BiCu2O2(PO4) (Pnma): theory against experiment

### Volume
| source | value | notes |
|---|---|---|
| expt. | 11.86 Å³/atom | diffraction |
| r²SCAN+rVV10 | 11.77 Å³/atom | calculated |
| HSE06 | 12.03 Å³/atom | calculated |
| r²SCAN | 11.94 Å³/atom | calculated |
| r²SCAN+U | 11.94 Å³/atom | calculated |